DFT results

Crystal & Space group & Method & ⟨ε$_{∞}$⟩ & Zero-frequency electronic refractive index (directional average) & expt. \\
\hline
ordered Al$_{1.75}$In$_{0.25}$O$_{3}$ & #6 & AK13 & 2.728 & 1.652 & - \\
LaScO$_{3}$ (lanthanum scandate) & #187 & GGA-PBEsol & 4.006 & 2.002 & LaScO3 (Pnma): refractive index 2.15 (film, ellipsometry at 400 nm) \\